{"compound": "ordered Ta0.5Nb0.5C", "space_group": "P-6m2, no. 187", "method": "MACE-MPA-0 (machine-learned potential)", "incompressibility [GPa]": 285}
{"compound": "MoAl", "space_group": "Cmmm, no. 65", "system": "+4.5% uniaxial strain along [100], other dimensions held", "method": "PET-OMat-S (machine-learned potential)", "lowest zone-centre optic mode frequency (negative when imaginary) [1/cm]": 85.24}
{"compound": "ordered Si0.5Sn0.5", "space_group": "P-3m1, no. 164", "method": "DFT (PBEsol)", "elastic tensor component C33 [GPa]": 118.0, "elastic tensor component C44 [GPa]": 22.22}
{"compound": "diamond-cubic germanium", "space_group": "Fd-3m, no. 227", "experiment": "shear modulus = 55.3 GPa, Young's modulus = 138 GPa, C11 = 129 GPa (cubic, single crystal, 298 K), C12 = 48.26 GPa (diamond, single crystal, 298 K), C44 = 67 GPa (cubic, single crystal, 298 K, adiabatic)", "method": "DFT (PBE)", "arithmetic mean of the Voigt and Reuss shear moduli [GPa]": 43.81, "VRH-averaged elastic modulus E [GPa]": 105.9, "elastic tensor component C11 [GPa]": 104.6, "elastic tensor component C12 [GPa]": 38.67, "elastic tensor component C44 [GPa]": 53.03}
{"compound": "LiNbS3", "space_group": "R3c, no. 161", "system": "-4.5% biaxial strain in the (0001) plane", "method": "DFT (PBE)", "remark": "doubtful", "effective mass of electrons [m0]": 0.95}
{"compound": "Zr4Al3", "space_group": "P6/mmm", "system": "+1.2% biaxial strain in the (0001) plane", "experiment": "unstrained Zr4Al3 (P6/mmm): density = 5.372 g/cm³ (X-ray density); unstrained Zr4Al3 (Z, P6/mmm): a = 5.433, c = 5.39 Å", "method": "DFT (r2SCAN)", "length of lattice vector a [Å]": 5.505, "unit-cell parameter c [Å]": 5.348, "mass per unit volume [g/cm³]": 5.275, "mean distance to the closest neighbouring atom [Å]": 2.802, "min. Zr–1NN distance [Å]": 2.568, "distance from Zr to its farthest first-shell neighbor [Å]": 3.428}
{"compound": "TiSn2Se6", "space_group": "C2/m, no. 12", "system": "-1% uniaxial strain along [010]", "method": "PBE+D3(BJ)", "density of states within about 0.2 eV of the Fermi energy [states/eV per atom]": 0.307, "strain energy [meV per atom]": 0.685, "uniaxial tensile stress (negative in compression) [GPa]": -0.730}
{"compound": "BaMoSb2", "space_group": "I4/mmm, no. 139", "method": "MACE-MPA-0 (machine-learned potential)", "remark": "without LO-TO splitting", "maximum zone-center phonon frequency (no LO-TO splitting) [1/cm]": 165}
{"compound": "Ti2NbCN2", "space_group": "Immm, no. 71", "method": "DFT (PBEsol)", "ΔH_f [eV per atom]": -1.45}
{"compound": "K6MnSe4", "space_group": "P63mc, no. 186", "system": "spins alternating (0001) planes", "method": "DFT (PBE)", "remark": "doubtful: it includes the strain energy of another functional's geometry", "energy relative to the FM-initialized state [meV per Mn atom]": -1.99}
{"compound": "tetragonal barium titanium oxide", "system": "+1% biaxial strain in the (001) plane", "experiment": "unstrained BaTiO3 (P4mm): volume = 12.85 Å³/atom (diffraction)", "method": "DFT (PBE)", "average volume per atom [Å3/atom]": 13.5}
{"compound": "PbZnS2", "space_group": "R-3m", "system": "-4.5% biaxial strain in the (0001) plane", "method": "AM05", "effective mass of electrons [m0]": 0.19}